Calculated properties

ordered WS0.5Se1.5, 2D slab, in-plane uniaxial ε = +0.8%, ⊥ shortest lattice translation by GGA-PBEsol → m_e* 0.41 m₀
tetragonal HfWO5 (hafnium tungsten oxide) (space group I4mm), P = 6 GPa by LAK → m_e* 0.50 m₀
LuYAl2O6 (space group P4/mmm), at 4 GPa by GGA-PBEsol → m_e* 0.44 m₀
orthorhombic bismuth sulfide (space group Pnma), -1% [010] uniaxial strain by PBE+D3(BJ) → m_e* 0.42 m₀ [lab value: Bi2S3 (Pnma): electron mass = 0.76 m_e (polycrystal, 3.4e+19 carriers per cm³, 295 K)]
monoclinic Sc2GaAlO6 (scandium gallium aluminum oxide) (space group Cm), P = 5 GPa by GGA-PBE → m_e* 0.50 m₀
Cs4PdNiSb4 (space group C2/m) by GGA-PBEsol → m_e* 0.33 m₀
hexagonal ordered W0.5Mo0.5Te2 (space group P-6m2) by rev-vdW-DF2 → m_e* 0.46 m₀
trigonal La2YLuO6 (lanthanum yttrium lutetium oxide) (space group P3m1), uniaxial ε_[0001] = +1%, ε_⊥ = 0 by AM05 → m_e* 1.03 m₀
Sn3SO6, 2D slab, cell parameters taken from Pb3SO6 by LDA → m_e* 0.58 m₀
NaLaW2O8 (space group I-4), +1% uniaxial strain along [001] by r2SCAN+rVV10 → m_e* 1.78 m₀
orthorhombic Pb3ZrTi2O9 (lead zirconium titanium oxide) (space group Cmm2) by GGA-PBEsol (remark: doubtful) → m_e* 0.92 m₀
rhombohedral Sc3GaO6 (scandium gallium oxide) (space group R3), uniaxial ε_[1-100] = +3.6%, ε_⊥ = 0 by LDA (remark: doubtful) → m_e* 1.75 m₀
tetragonal BaSc2HfO6 (barium scandium hafnium oxide) (space group P4/mmm) by GGA-PBEsol → m_e* 0.56 m₀
orthorhombic ordered Na0.5Li0.5Cl (space group Amm2) by PBE+D4 → m_e* 0.45 m₀
LaScO3 (space group R-3c), at 2 GPa by GGA-PBEsol → m_e* 1.04 m₀
orthorhombic ordered GeSe0.5Te0.5 (space group Pmn21), shear strain of +1.12% between the [001] and [010] directions by r2SCAN+rVV10 → m_e* 0.36 m₀
rhombohedral LiAgTa2O6 (lithium silver tantalum oxide) (space group R32), (0001) plane strained biaxially by -1.5% by GGA-PBEsol → m_e* 0.63 m₀
cubic indium germanate (space group Fd-3m), (001) plane strained biaxially by +1.2% by GGA-PBEsol → m_e* 0.17 m₀
monoclinic In2Ga3Sb3N8 (space group Pm), cell parameters taken from In2Ga3Al3N8 by r²SCAN (remark: doubtful: the gap is so narrow that the bands may be inverted) → m_e* 0.58 m₀
HfGeSi4O12 (space group C2) by GGA-PBEsol → m_e* 0.60 m₀
cesium fluoride, 2D slab by vdW-DF-cx (remark: doubtful) → m_e* 0.51 m₀
trigonal ScInGa2O6 (scandium indium gallium oxide) (space group P3m1), (0001) plane strained biaxially by +1% by mBJ → m_e* 0.36 m₀
tetragonal Al3P2As (space group I-4m2) by GGA-PBE (remark: doubtful) → m_e* 0.33 m₀
tetragonal lanthanum aluminate (space group I4/mcm), shear strain of +1.5% between the [110] and [001] directions by PW91 → m_e* 0.64 m₀